Computed values

| compound | space group | case | observed | theory | remark | highest optical phonon frequency at Γ [1/cm] |
|---|---|---|---|---|---|---|
| trigonal Ga2NiRh3 | P-3m1, trigonal | shear strain of +0.75% between the [0001] and [11-20] directions | - | DFT-PBEsol | without LO-TO splitting | 247 |
| trigonal InCaSiH | P3m1, trigonal | same cell size and shape as CaInGeH | - | PET-MAD-S 1.6 (machine-learned potential) | without LO-TO splitting | 1151 |
| A-lanthanum oxide | - | uniaxially strained by -0.75% along [1-100] | unstrained La2O3 (P-3m1): highest zone-centre phonon = 408 cm⁻¹ (single crystal, Raman spectroscopy) | DFT-PBEsol | without LO-TO splitting | 438 |
| monoclinic PbSnGe3Si3 | Pm, monoclinic | (001) in-plane biaxial strain of +1.6% | - | DFT-PBEsol | without LO-TO splitting | 345 |
| triclinic IBrCl2 | P-1, triclinic | - | - | r2SCAN+D3(BJ) | without LO-TO splitting | 307 |
| cubic ZnNi2Sb | Fm-3m, cubic | - | - | BEEF-vdW | without LO-TO splitting | 164 |
| AlIn3N4 | P-43m | on the lattice of ScIn3N4 | - | MACE-MPA-0 (machine-learned potential) | without LO-TO splitting | 545 |
| orthorhombic Zn2CdS2Se | Cmc21, orthorhombic | - | - | DFT-PBEsol | without LO-TO splitting | 324 |
| orthorhombic Ga3AlAsSb3 | Pmm2, orthorhombic | - | - | DFT-HSE06 | without LO-TO splitting | 339 |
| Cd4ZnS2Te3 | R3m | - | - | DFT-PBEsol | without LO-TO splitting | 282 |
| tetragonal Sn4Sr | I4/mmm, tetragonal | - | - | DFT-PBEsol | without LO-TO splitting | 163 |
| rhombohedral VAg3SSe3 | R3m, rhombohedral | - | - | DFT-r2SCAN | without LO-TO splitting | 397 |